DFT results

## ordered Sn0.375Ge0.625 (P3m1), +0.5% biaxial strain parallel to (0001)
GFN1-xTB (tight binding) results
atomic volume: 27.5 Å³/atom

## face-centered cubic Ir
DFT-r2SCAN results
density of states within about 0.2 eV of the Fermi energy: 0.904 states/eV per atom
Fermi velocity averaged over the Fermi surface: 7.982 10⁵ m/s
Hill shear modulus: 239.5 GPa
Young's modulus E in the Hill approximation: 593.3 GPa
second-order elastic constant C11: 635.1 GPa
second-order elastic constant C12: 249.7 GPa
experiment: shear modulus 214 GPa, Young's modulus 517 GPa, C11 580 GPa (single crystal, 300 K), C12 242 GPa (fcc, 298 K)

## MnCo (P4/mmm), -3% biaxial strain in the (110) plane, other dimensions held
DFT-PBE results
remark: doubtful: it includes the strain energy of another functional's geometry
E_strained − E_unstrained: 96.48 meV per atom

## PbHgSeTe (P3m1)
WC results
atomic volume: 35.4 Å³/atom

## ScSnSbTe4, sheet
DFT-PBE results
remark: doubtful
ionization potential: 4.48 eV

## ordered Sn0.6Ge0.4 (P4/mbm), +1% [110] uniaxial strain
GFN1-xTB (tight binding) results
atomic volume: 18.6 Å³/atom

## 2H-WSSe (P63mc)
HSE06@PBE results
calculated minimum direct band gap: 2.288 eV
experiment: WSSe (alloy, P63/mmc): optical gap 1.77 eV (1 layer, micro-photoluminescence peak)

## In3AsSb2 (Imm2), +0.75% uniaxial strain along [100]
DFT-PBEsol results
atomic volume: 32.5 Å³/atom